| Formula | Symmetry | Case | Theory | Remark | Result | expt. |
|---|---|---|---|---|---|---|
| monoclinic cobalt palladium silicide CoPdSi2(010) | No. 11 | thickness t = 8.2 Å | PET-OMat-S (machine-learned potential) | - | surface formation energy 1.7 J/m² | - |
| trigonal Cs3P2Cl9 | No. 164 | - | r2SCAN meta-GGA | - | cell length a 7.407 Å; lattice parameter c 8.880 Å | - |
| orthorhombic intermetallic GaAl2(001) | No. 71 | thickness t = 8.7 Å | DFT (PBE) | - | N(E) within ~0.2 eV of EF 0.456 states/eV per atom | - |
| trigonal HfTi2Si3C6 | No. 157 | B-for-C substitution (B_C) (next to 3 Si and 1 Ti), 16.7% B doping | r2SCAN meta-GGA | - | total spin moment per cell 0.999 μB; max. atomic spin moment ms 0.268 μB | - |
| monoclinic AlBP2(100) | No. 12 | thickness t = 5.9 Å | PBE+D3 | doubtful: it includes the strain energy of another functional's geometry | surface formation energy 0.9 J/m² | - |
| rhombohedral ZnSiN2 | No. 166 | - | MACE-MPA-0 (machine-learned potential) | - | cell volume per atom 9 A^3/atom | - |
| orthorhombic In3PAsSb | No. 44 | - | DFT (PBE) | - | bulk modulus B0 47 GPa | - |
| TiMo3N4 | P-3m1 | - | PET-OMAD-S (machine-learned potential) | - | single-crystal elastic constant C44 212.1 GPa | - |
| intermetallic InBi | - | thin (100)-oriented layer, ~10 Å thick, outermost Bi replaced by P | LDA (VWN) | doubtful | N(E) within ~0.2 eV of EF 0.294 states/eV per atom | - |
| trigonal WMoSe3Te | No. 156 | - | MS2 | - | computed maximum gap around the Fermi energy 0.701 eV; computed highest occupied to lowest unoccupied eigenvalue gap 0.701 eV | - |
| orthorhombic intermetallic Cu2NiSn(001) | No. 63 | thickness t = 6.5 Å | r2SCAN meta-GGA | doubtful | N(E) within ~0.2 eV of EF 0.578 states/eV per atom | - |
| monoclinic Mo4S3Te5 | No. 6 | Se-for-S substitution (Se_S) (site 3 of 3), substituted fraction x = 1/6 | rev-vdW-DF2 | - | cell length a 5.876 Å; b lattice parameter 3.403 Å; lattice parameter c 13.76 Å; doped-site bond distance d_avg, averaged over the 3 nearest neighbours 2.545 Å; change in average atomic volume 0.761 % | - |
| InNbSe2Te2 | P2/m | I substituting for Te, 25% I | DFT-LDA | - | N(E) within ~0.4 eV of EF 0.462 states/eV per atom | - |
| tetragonal Ge2Si | No. 119 | Sn-for-Ge substitution (Sn_Ge) (next to 4 Ge), substituted fraction x = 1/20 | r2SCAN meta-GGA | - | cell length a 3.969 Å; lattice parameter c 16.85 Å; doped-site bond distance d_avg, averaged over the 4 nearest neighbours 2.584 Å; change in average atomic volume 1.632 % | - |
| tetragonal gallium aluminum phosphide GaAl4P5(100) | No. 119 | thickness t = 3.9 Å | HSE06 hybrid DFT | - | electron affinity χ 3.5 eV | - |
| orthorhombic W2S3Se | No. 25 | Cr-for-W substitution (Cr_W) (site 3 of 4), substituted fraction x = 1/8 | PBE+D3(BJ) | - | ΔE_sub 0.7 eV | - |
| hexagonal tungsten molybdenum sulfide WMoS4 | No. 187 | Cl-for-S substitution (Cl_S) (next to 3 Mo), 6.25% Cl doping | GFN1-xTB (tight binding) | doubtful: it relaxed to a cell whose proportions differ from the given one's by over 8% | computed maximum gap around the Fermi energy 0.435 eV; computed highest occupied to lowest unoccupied eigenvalue gap 0.000 eV | undoped WMoS4 (alloy, P63/mmc): band gap = 1.4 eV (photoluminescence at ambient conditions) |
| stishovite (SiO2) | - | neutral C at an interstitial site (C_i), 24-atom supercell, O-rich conditions | DFT (PBEsol) | - | ΔEf 9.3 eV | - |
| hafnium carbide HfC | - | thin (001)-oriented layer, with a thickness of about 14 Å | DFT (PBEsol) | - | computed band-gap energy 0.0 eV | - |
| C49 HfSi2(001) | No. 63 | thickness t = 9.1 Å | r2SCAN meta-GGA | - | electron work function 4.4 eV | HfSi2 (Cmcm): work function = 4.51 eV (298 K) |
| monoclinic indium scandium aluminum nitride In2ScAlN4 | No. 10 | - | revPBE | - | electron effective mass 0.14 m₀ | - |
| InGa5P6 | Cm | - | DFT (PBEsol) | - | formation energy -0.4 eV per atom | - |
| MgBe4Au3 | R3 | - | DFT (PBE) | - | cell length a 6.445 Å; lattice parameter c 8.848 Å | - |
| cubic lithium oxide Li2O | No. 225 | - | MS2 | - | computed band-gap energy 5.3 eV | band gap = 8.0 eV |
| monoclinic V2TaAsS6 | No. 8 | - | rev-vdW-DF2 | doubtful: so small a gap may close between the k-points | computed band-gap energy 0.0 eV | - |
| paraelectric SbSI | Pnma | Ge substituting for Sb, 1 in 8 | DFT-LDA | doubtful: it includes the strain energy of another functional's geometry | ΔE_sub 0.8 eV | - |
| orthorhombic sodium aluminum oxide NaAlO2(010) | No. 33 | thickness t = 7.1 Å | AM05 | - | electron affinity χ 2.5 eV | - |
| SiGe | C2/m | neutral Si-on-Ge antisite, under -1% of biaxial strain in the (11-20) plane ({110} on the underlying cubic axes), 36-atom cell | DFT-LDA | - | computed maximum gap around the Fermi energy 0.426 eV; computed highest occupied to lowest unoccupied eigenvalue gap 0.426 eV | Si0.5Ge0.5 (alloy, amorphous): optical gap = 1.45 eV (film, hydrogenated a-Si,Ge:H, about 50 at.% Ge, glow discharge, Tauc plot) |
| cubic hafnium zirconium platinum germanide HfZr3Pt4Ge4 | No. 215 | - | DFT (PBEsol) | - | electron effective mass 1.06 m₀ | - |
| Sb2Te3 | Immm | neutral Te vacancy (site 1 of 4), 30-atom cell | DFT (PBEsol) | - | N(E) within ~0.4 eV of EF 0.526 states/eV per atom | - |
| Hf2SnPtS8 | P2/m | As substituting for S (site 1 of 4), 6.25% As | DFT-LDA | - | computed highest occupied to lowest unoccupied eigenvalue gap 0.000 eV | - |
| rock salt SnTe(110) | - | thickness t = 9.1 Å | DFT (PBE) | - | electron affinity χ 3.9 eV | SnTe (Fm-3m): electron affinity = 4.2 eV (8e+20 carriers per cm³, from Al-Al2O3-SnTe junction, tunnelling) |